formula, space group, case, theory, computed widest gap near the Fermi level [eV], computed gap between filled and empty levels [eV], measured
cubic BaF₂, Fm3̄m, "substitutional Y impurity at the Ba site, 1 in 8", vdW-DF-C09, 6.167, 0.000, "undoped BaF2 (Fm-3m): band gap 10.6 eV (probably a direct gap, at 298 K, by two-photon absorption)"